{"formula": "Ge2SSe", "sg": "P2_1/m, no. 11", "case": "-2.4% uniaxial strain along [100]", "xc": "DFT (PBE)", "electron effective mass [electron masses]": 0.24}
{"formula": "YPt2InP", "sg": "P4/nmm, no. 129", "xc": "DFT (PBEsol)", "volume [Å³ per atom]": 19.1}
{"formula": "InAuSb2", "sg": "R3m, no. 160", "xc": "PET-OMat-S (machine-learned potential)", "elastic constant C44 [GPa]": 3.34, "Poisson's ratio (Hill average)": 0.429, "longitudinal speed of sound in a polycrystal [km/s]": 2.729, "transverse speed of sound in a polycrystal [km/s]": 0.963, "elastic Debye temperature [K]": 101.6}
{"formula": "rock-salt InAs", "sg": "Fm-3m", "xc": "DFT-LDA", "remark": "without LO-TO splitting", "highest zone-center phonon [cm⁻¹]": 128, "measured": "InAs (F-43m): highest zone-centre phonon = 215 cm⁻¹ (polycrystal, far-infrared reflectivity)"}
{"formula": "TiMoS4", "sg": "P2/m", "xc": "DFT (PBEsol)", "density of states within about 0.2 eV of the Fermi level [states/eV per atom]": 0.542}
{"formula": "MoAg", "sg": "Cmmm, no. 65", "case": "+2.25% shear strain between [010] and [100]", "xc": "DFT (PBE)", "density of states within about 0.2 eV of the Fermi level [states/eV per atom]": 0.673, "mean Fermi velocity [10⁵ m/s]": 5.640}
{"formula": "ScTaNO", "sg": "P-6m2, no. 187", "xc": "DFT (PBEsol)", "density [g/cm³]": 9.889, "mean distance to the nearest neighbour [Å]": 2.200, "lattice constant a [Å]": 3.029, "lattice constant c [Å]": 10.81, "mean distance from the N site to its 6 nearest neighbours [Å]": 2.181}
{"formula": "Au2S3I", "sg": "R-3m, no. 166", "xc": "DFT (PBEsol)", "density [g/cm³]": 7.264, "mean distance to the nearest neighbour [Å]": 2.526, "lattice constant a [Å]": 7.479, "lattice constant c [Å]": 17.47, "mean distance from the S site to its 3 nearest neighbours [Å]": 2.418}
{"formula": "sphalerite (zinc(II) sulfide)", "case": "+1.5% biaxial strain in the (001) plane", "xc": "DFT (PBEsol)", "density [g/cm³]": 4.166, "mean distance to the nearest neighbour [Å]": 2.328, "shortest distance from S to its first shell of neighbours [Å]": 2.328, "longest distance from S to its first shell of neighbours [Å]": 2.328, "strain normal to the (001) plane [%]": -1.845, "measured": "unstrained ZnS (cubic, F-43m): density = 4.08 g/cm³"}
{"formula": "AlBAsSb", "sg": "R3m, no. 160", "xc": "DFT (PBE)", "density of states within about 0.2 eV of the Fermi level [states/eV per atom]": 0.194, "mean Fermi velocity [10⁵ m/s]": 3.904}
{"formula": "Ba3SrH6N2Se12", "sg": "P-6, no. 174", "case": "at 2 GPa", "xc": "r2SCAN meta-GGA", "change in volume [%]": -6.394}
{"formula": "Bi2LuAlO6", "sg": "R3", "xc": "DFT (PBE)", "formation energy [eV per atom]": -2.14}
{"formula": "WRu3O8", "sg": "C2/m, no. 12", "case": "-3% biaxial strain in the (010) plane", "xc": "DFT (PBEsol)", "longest distance from O to its first shell of neighbours [Å]": 2.045, "strain normal to the (010) plane [%]": 6.287}
{"formula": "epsilon-elemental iron", "case": "+1% biaxial strain in the (0001) plane", "xc": "DFT (PBE)", "computed band gap [eV]": 0.00, "measured": "unstrained Fe (Im-3m): band gap = 0 eV (a metal, no gap)"}
{"formula": "fcc palladium", "xc": "LAK", "density of states within about 0.2 eV of the Fermi level [states/eV per atom]": 2.193, "mean Fermi velocity [10⁵ m/s]": 2.591, "Drude plasma energy (mean over directions) [eV]": 6.546, "resistivity times mean free path, ρλ (mean over directions) [10⁻¹⁶ Ω m²]": 5.219, "measured": "plasma energy = 5.67 eV (from infrared Drude fit, optical)"}
{"formula": "inverse perovskite Sc3AlN", "xc": "DFT-LDA", "density of states within about 0.2 eV of the Fermi level [states/eV per atom]": 0.435, "shear modulus (Hill average) [GPa]": 96.14, "Young's modulus (Hill average) [GPa]": 228.7, "elastic constant C11 [GPa]": 259.5, "elastic constant C12 [GPa]": 54.41, "elastic constant C44 [GPa]": 92.11, "measured": "Young's modulus = 249 GPa (cubic)"}
{"formula": "CdCo3O4", "sg": "R-3c", "xc": "PBE+U", "lattice constant a [Å]": 8.219, "lattice constant c [Å]": 9.497}
{"formula": "Ca3In2As4", "sg": "Pnnm, no. 58", "xc": "DFT (PBEsol)", "computed smallest direct gap [eV]": 0.170}
{"formula": "In3PNSb", "sg": "Imm2, no. 44", "xc": "PBE+D4", "volume [Å³ per atom]": 24.8}
{"formula": "Pb2ZrHfO6", "sg": "P4/mmm, no. 123", "xc": "PET-OMAD-S (machine-learned potential)", "volume [Å³ per atom]": 14.0}
{"formula": "MnFePtNi5", "sg": "Pmm2, no. 25", "xc": "DFT (PBEsol)", "volume [Å³ per atom]": 11.4}
{"formula": "ScInN2", "sg": "R-3m, no. 166", "case": "-3.6% biaxial strain in the (0001) plane", "xc": "optB88-vdW", "computed band gap [eV]": 1.54}
{"formula": "YInN2", "sg": "P3m1", "xc": "DFT (PBEsol)", "volume [Å³ per atom]": 16.8}
{"formula": "CsRbTiCl6", "sg": "F-43m, no. 216", "xc": "DFT (PBE)", "shear modulus (Hill average) [GPa]": 4.79, "Young's modulus (Hill average) [GPa]": 12.34, "elastic constant C11 [GPa]": 14.67, "elastic constant C12 [GPa]": 7.23, "elastic constant C44 [GPa]": 5.67}
{"formula": "monoclinic tungsten diphosphide", "case": "+0.5% biaxial strain in the (010) plane", "xc": "DFT (PBEsol)", "longest distance from W to its first shell of neighbours [Å]": 3.142, "strain normal to the (010) plane [%]": -0.287}
{"formula": "Hg5Se4Te", "sg": "I-4m2, no. 119", "case": "-2% uniaxial strain along [001]", "xc": "DFT (PBEsol)", "mean transverse strain [%]": 0.842}
{"formula": "Al2PSb", "sg": "R3m, no. 160", "xc": "DFT-LDA", "volume [Å³ per atom]": 24.3}
{"formula": "Ba3P", "sg": "P63/mcm", "case": "at 2 GPa", "xc": "DFT (PBEsol)", "volume [Å³ per atom]": 42.9}
{"formula": "theta-aluminium oxide", "case": "+0.5% uniaxial strain along [010]", "xc": "PBE0", "computed smallest direct gap [eV]": 7.267, "measured": "unstrained Al2O3 (α, R-3c): band gap = 8.7 eV (single crystal)"}
{"formula": "Sn4GeSi7", "sg": "Cm, no. 8", "case": "-2% uniaxial strain along [010]", "xc": "r2SCAN meta-GGA", "lattice constant a [Å]": 18.18, "lattice constant b [Å]": 4.026, "lattice constant c [Å]": 8.306, "density [g/cm³]": 4.183, "mean distance to the nearest neighbour [Å]": 2.456, "shortest distance from Si to its first shell of neighbours [Å]": 2.368}
{"formula": "SnSi4C", "sg": "Cm, no. 8", "case": "-2.25% biaxial strain in the (010) plane, other dimensions held", "xc": "DFT (PBE)", "remark": "doubtful", "density of states within about 0.4 eV of the Fermi level [states/eV per atom]": 0.106}
{"formula": "Ge3Si", "sg": "C2/m, no. 12", "case": "+3% uniaxial strain along [001]", "xc": "DFT-LDA", "lowest optical phonon at the zone centre (negative if imaginary) [cm⁻¹]": 60.64}